Computed values

Compound	Symmetry	Case	Theory	Remark	Highest optical phonon frequency at Γ [cm^-1]	experimental value
wurtzite gallium(III) arsenide	P63mc	-0.75% uniaxial strain along [11-20]	revPBE	without LO-TO splitting	251	GaAs (P63mc): highest zone-centre phonon 267 cm⁻¹ (nanostructure, Raman scattering at room temperature)
ordered WSe1.75Te0.25	P3m1	-3.6% biaxial strain in the (0001) plane, other dimensions held	GFN1-xTB (tight binding)	without LO-TO splitting	324	-
ordered Mg0.5Hg0.5S	R3m	+3% biaxial strain in the (0001) plane	PET-MAD-S 1.6 (machine-learned potential)	without LO-TO splitting	326	-
CoVSi	F-43m	+3% biaxial strain in the (001) plane	DFT-r2SCAN	without LO-TO splitting	378	-
SiGe	P-3m1	+2.4% biaxial strain in the (0001) plane, other dimensions held	GFN1-xTB (tight binding)	without LO-TO splitting	380	Si0.5Ge0.5 (diamond-type random alloy, Fd-3m): highest zone-centre phonon 490 cm⁻¹ (film, 300 K, Raman scattering)
CoMnV2P2	R3m	-	DFT-PBE	without LO-TO splitting	379	-
NaSbTe2	R-3m	-	CHGNet 0.3.0 (machine-learned potential)	without LO-TO splitting	87	-
CrWNb2N4	Amm2	-	PET-OMat-S (machine-learned potential)	without LO-TO splitting	649	-
ordered MgS0.8Se0.2	Cm	-	MACE-MPA-0 (machine-learned potential)	without LO-TO splitting	342	-
CaH2O2	-	2D sheet	PBEsol+D3(BJ)	without LO-TO splitting	3700	-
Ag3GdB	Pm-3m	-	MACE-MPA-0 (machine-learned potential)	without LO-TO splitting	426	-
PdYCd	P-62m	-	DFT-PBEsol	without LO-TO splitting	177	-